Within PBEsol, TiGeO4 (Cmmm) (at the lattice parameters of HfGeO4) is found to have a computed minimum direct energy gap of 0.879 eV.
Within r²SCAN, Na2TaBiO6 (R3) (+1.6% biaxial strain in the (0001) plane, other dimensions held) is found to have a computed minimum direct energy gap of 1.855 eV.
Hg2Zn5S5Te2 (R3m) was studied in r²SCAN, where its computed minimum direct energy gap equals 0.159 eV.
Mg2CdZnSe4 (Amm2) was studied in HSE06, where its computed minimum direct energy gap equals 2.551 eV.
Within HSE06, Li10N3Br (P-6m2) (biaxial ε∥ = +2%, (0001) plane) is found to have a computed minimum direct energy gap of 2.812 eV, a strain energy Es of 3.396 meV atom⁻¹ and an avg. in-plane stress (+ = tension) of 2.349 GPa.
Within HSE06, PbCd2SSe2 (P-3m1) is found to have a computed minimum direct energy gap of 1.633 eV.
MgO (ε_[110] = +0.8%, uniaxial) was studied in QSGW, where its computed minimum direct energy gap equals 8.896 eV. When unstrained MgO (Fm-3m) is measured, the band gap is 7.6 eV.
Within ωB97X, chalcopyrite CuAlSe2 (I-42d) (+2% biaxial strain in the (100) plane) is found to have a computed minimum direct energy gap of 6.695 eV. Measurements on unstrained CuAlSe2 (chalcopyrite, I-42d) find a band gap of 2.67 eV (298 K).
Within HSE06, ScGaAl2N4 (P3m1) (ε_[0001] = -0.5%, uniaxial) is found to have a computed minimum direct energy gap of 4.378 eV.
ZnHg3S3Te (Pmn21) was studied in r2SCAN-L (remark: doubtful: the gap is so narrow that the bands may be crossed or inverted), where its computed minimum direct energy gap equals 0.132 eV.
zinc-blende ZnO (biaxial ε∥ = +1.6%, (110) plane) was studied in PBEsol, where its computed minimum direct energy gap equals 0.544 eV. In experiments on unstrained ZnO (zinc blende, F-43m), the band gap is 3.27 eV.
Within HSE06+D3(BJ), Hg3As2I2 (C2/m) (under 3 GPa pressure) is found to have a computed minimum direct energy gap of 0.242 eV.
Within r2SCAN50, LuMgNO (P4/mmm) (+3% biaxial strain in the (110) plane) is found to have a computed minimum direct energy gap of 5.050 eV.
MgSiP2 (Pna21) was studied in PBEsol, where its computed minimum direct energy gap equals 1.805 eV. In the lab, MgSiP2 (I-42d) shows a band gap of 2.2 eV.
HfZrTiS6 (Cm) (ε_[010] = -1.2%, uniaxial) was studied in DD-RSH-CAM, where its computed minimum direct energy gap equals 1.483 eV.
Within GW (G0W0 from PBE), Ga3BP3Sb (Amm2) (at the lattice parameters of Al3BP3Sb) is found to have a computed minimum direct energy gap of 1.409 eV.
Within PBEsol, Sb2Te3 (Fdd2) is found to have a computed minimum direct energy gap of 0.244 eV.
Ba2LaBiO6 (Fm-3m) was studied in mBJ, where its computed minimum direct energy gap equals 3.291 eV. When Ba2LaBiO6 (monoclinic double perovskite, C2/m) is measured, the optical gap is 1.77 eV (powder, diffuse reflectance).
RbBrF2 (P63/mmc) was studied in r²SCAN, where its computed minimum direct energy gap equals 3.404 eV.
Al3NP2 (P3m1) was studied in HSE06, where its computed minimum direct energy gap equals 0.916 eV.
AlGaSnI6 (R3) (+1% uniaxial strain along [1-100]) was studied in r2SCAN50, where its computed minimum direct energy gap equals 5.042 eV.
Within HSE06, CaCu2SiO4 (I-42m) (remark: doubtful: it relaxed to a cell whose proportions differ from the given one's by over 8%) is found to have a computed minimum direct energy gap of 2.153 eV, a hole effective mass (harmonic mean over directions) of 2.847 m₀, a Hill-averaged shear modulus GH of 30.34 GPa, a polycrystalline Young's modulus (Hill) of 82.85 GPa, a C11 of 182.6 GPa and a C12 of 111.7 GPa.
Within HSE06, Cd3SeTe2 (P-4m2) is found to have a computed minimum direct energy gap of 1.353 eV.
Mg2LaTaO6 (P21/c) was studied in HSE06, where its computed minimum direct energy gap equals 5.725 eV.
Within HSE06, 4H-Ge (ε_[11-20] = -0.8%, uniaxial) is found to have a computed minimum direct energy gap of 0.555 eV, a strain energy Es of 0.662 meV atom⁻¹ and a uniaxial stress (tension positive) of -1.161 GPa.
BaSrCdBr6 (Imm2) was studied in HSE06, where its computed minimum direct energy gap equals 3.320 eV and its hole effective mass (harmonic mean over directions) equals 1.531 m₀.
Bi2O2S (C2/c) was studied in PBE0, where its computed minimum direct energy gap equals 2.971 eV.
Within MGGAC, Na2ThSnS4 (P2/m) is found to have a computed minimum direct energy gap of 1.739 eV.
RaS2 (C2/c) ((001) biaxial strain, ε∥ = +1.6%, ε⊥ = 0) was studied in PBEsol, where its computed minimum direct energy gap equals 1.618 eV.
Within PBEsol, LuSc3S4F4 (I4mm) is found to have a computed minimum direct energy gap of 0.631 eV.
CdSnSSe (P-6m2) (on the lattice of CdPbSSe) was studied in HISS+SOC, where its computed minimum direct energy gap equals 0.708 eV.
Within r²SCAN, layered LiCoO2 (+3.6% axial strain along [1-100] at fixed cross-section) is found to have a computed minimum direct energy gap of 1.862 eV.